When Rb3Na3CdI8 [R-3m] is calculated with r²SCAN+rVV10, the electrons per atom (filled shells, Rb 4p) is 6.0, the band centre from the valence band top (filled shells, Rb 4p) is -9.68 eV, the electrons per atom (filled shells, Cd 4d) is 10, the band centre from the valence band top (filled shells, Cd 4d) is -7.31 eV, the electrons per atom (filled shells, I 5p) is 5.7 and the band centre from the valence band top (filled shells, I 5p) is -0.82 eV.
Measurements on ZnO (P63mc) find a band gap of 3.37 eV (powder, 10 K, photoluminescence) and a band gap of 3.34 eV. When ZnO [P42/mnm] is calculated with HSE06, the computed least direct gap is 2.53 eV and the computed band gap with spin-orbit coupling is 2.52 eV.